{"compound": "orthorhombic CoNiB", "space_group": "#69", "system": "at p = 4 GPa", "method": "DFT-PBEsol", "largest B–ligand distance in the first coordination shell [Å]": 2.102, "relative volume variation [%]": -1.341}
{"compound": "tetragonal PrNi2Sb2", "space_group": "#139", "system": "at p = 1.5 GPa", "method": "DFT (r2SCAN)", "remark": "not the ground state", "magnetic moment per atom [μ_B/atom]": 0.5}
{"compound": "monoclinic RuFeTe2Se2", "space_group": "#10", "method": "DFT (r2SCAN)", "remark": "doubtful; without LO-TO splitting", "ω_max(Γ) [1/cm]": 296}
{"compound": "2H-Ag", "method": "SCAN", "near-Fermi-level density of states (DOS, window half-width ≈ 0.2 eV) [states/eV per atom]": 0.277, "average electron speed at the Fermi level [10⁵ m/s]": 13.62}
{"compound": "monoclinic CoPt3GeSi3", "space_group": "#6", "method": "PET-OMat-S (machine-learned potential)", "formation enthalpy [eV per atom]": -0.6}
{"compound": "rhombohedral In2Al3NP4", "space_group": "#160", "method": "GFN1-xTB (tight binding)", "remark": "without LO-TO splitting", "ω_max(Γ) [1/cm]": 494}
{"compound": "PtCu3", "space_group": "P-6m2", "method": "WC", "near-Fermi-level density of states (DOS, window half-width ≈ 0.2 eV) [states/eV per atom]": 0.347, "average electron speed at the Fermi level [10⁵ m/s]": 8.381}
{"compound": "hexagonal WSiC2", "space_group": "#186", "system": "-3.6% biaxial strain parallel to (10-10), zero out-of-plane strain", "method": "DFT-PBE", "average nearest-neighbour interatomic distance [Å]": 1.888, "shortest Si nearest-neighbour distance [Å]": 1.836, "largest Si–ligand distance in the first coordination shell [Å]": 1.884}
{"compound": "GeS", "system": "sheet, on the lattice of GeSe", "method": "DFT-PBE", "theoretical VBM–CBM gap [eV]": 1.8}
{"compound": "MoTiS4", "space_group": "P-3m1", "system": "+3% biaxial strain in the (0001) plane, other dimensions held", "method": "PBE+D3(BJ)", "average nearest-neighbour interatomic distance [Å]": 2.437, "shortest S nearest-neighbour distance [Å]": 2.430, "largest S–ligand distance in the first coordination shell [Å]": 2.440}
{"compound": "Bi2Sb2Te3Se3", "system": "sheet, +0.8% biaxial strain in its plane", "method": "DFT (LDA)", "theoretical VBM–CBM gap [eV]": 0.4}
{"compound": "orthorhombic Si2CGe", "space_group": "#25", "method": "PET-OMAD-S (machine-learned potential)", "formation enthalpy [eV per atom]": 0.3}
{"compound": "monoclinic CsRbSnBr3I3", "space_group": "#5", "method": "DFT-PBEsol", "formation enthalpy [eV per atom]": -1.2}
{"compound": "orthorhombic ordered Mg0.4Zn0.6O", "space_group": "#44", "system": "uniaxially strained by -1.5% along [100]", "method": "DFT-PBEsol", "volume [Å³/atom]": 12}
{"compound": "hexagonal ZrMoN2", "space_group": "#187", "method": "PET-OMAD-S (machine-learned potential)", "c44 [GPa]": 58.79, "Poisson's ratio (Hill)": 0.358, "speed of sound (longitudinal, polycrystalline) [km/s]": 6.814, "polycrystalline transverse sound velocity [km/s]": 3.205, "elastic Debye temperature θD [K]": 462.2}
{"compound": "tetragonal K2SnBr6", "space_group": "P4/mnc", "method": "DFT-PBE", "volume [Å³/atom]": 36}
{"compound": "monoclinic ordered ZnSe0.5S0.25Te0.25", "space_group": "#6", "system": "biaxially strained by +1.5% in the (010) plane", "method": "Stillinger-Weber (force field)", "E_strain [meV atom⁻¹]": 4.378, "mean biaxial stress (tension positive) [GPa]": 1.954}
{"compound": "orthorhombic CuAsO", "space_group": "#62", "method": "PBE+U+D3", "near-Fermi-level density of states (DOS, window half-width ≈ 0.4 eV) [states/eV per atom]": 0.066}
{"compound": "rhombohedral BaFe2HfO6", "space_group": "#167", "method": "PBE+U", "volume [Å³/atom]": 16}
{"compound": "monoclinic ordered Mg0.75Zn0.25O", "space_group": "#15", "method": "DFT-PBEsol", "remark": "doubtful: it includes the strain energy of another functional's geometry", "formation enthalpy [eV per atom]": -2.4}
{"compound": "monoclinic Ge2CO6", "space_group": "#5", "method": "DFT (r2SCAN)", "effective mass of electrons [m₀]": 0.52}
{"compound": "hexagonal BAs", "space_group": "#187", "method": "DFT (LDA)", "theoretical VBM–CBM gap [eV]": 0.5, "observed": "BAs (cubic, F-43m): band gap = 1.81 eV"}
{"compound": "hexagonal WSi2", "method": "DFT-PBEsol", "volume [Å³/atom]": 13, "observed": "WSi2 (I4/mmm): volume = 13.48 Å³/atom (diffraction)"}
{"compound": "hexagonal CsCrCl3", "space_group": "#194", "method": "DFT (LDA)", "near-Fermi-level density of states (DOS, window half-width ≈ 0.2 eV) [states/eV per atom]": 0.557, "spin polarization near the Fermi level [%]": 99.00, "maximum local spin moment [Bohr magnetons]": 3.288, "observed": "CsCrCl3 (phase not stated): ordered moment = 3.2 μB (for Cr, neutron diffraction)"}
{"compound": "hexagonal NbWMoC3", "space_group": "#187", "system": "ordering with P-6m2 symmetry, 0% of pairs unlike", "method": "DFT-PBE", "volume [Å³/atom]": 11}
{"compound": "tetragonal ThSbSe", "space_group": "#129", "method": "DFT (r2SCAN)", "formation enthalpy [eV per atom]": -1.5}
{"compound": "trigonal AuCu7In4", "space_group": "#164", "method": "PET-OMat-S (machine-learned potential)", "volume [Å³/atom]": 16}
{"compound": "tetragonal PbSiS4", "space_group": "#115", "method": "PBE+D3(BJ)", "modulus of rigidity (Hill average) [GPa]": 15.43, "Hill-averaged Young's modulus [GPa]": 39.58, "c11 [GPa]": 118.1, "c12 [GPa]": 0.87, "c13 [GPa]": 15.42}
{"compound": "orthorhombic CdHgZnSe3", "space_group": "#44", "method": "DFT-PBEsol", "frequency of the lowest Γ-point optical mode (negative values denote imaginary frequencies) [1/cm]": 27.62}
{"compound": "orthorhombic Nb3CN2", "space_group": "#59", "system": "biaxially strained by -2% in the (001) plane", "method": "DFT-PBE", "near-Fermi-level density of states (DOS, window half-width ≈ 0.4 eV) [states/eV per atom]": 0.449, "E_strain [meV atom⁻¹]": 15.22, "mean biaxial stress (tension positive) [GPa]": -11.30}
{"compound": "monoclinic PbSnF4", "space_group": "#4", "method": "DFT-PBE", "volume [Å³/atom]": 19}
{"compound": "cubic YGa3N4", "space_group": "#221", "method": "DFT-PBE", "volume [Å³/atom]": 11}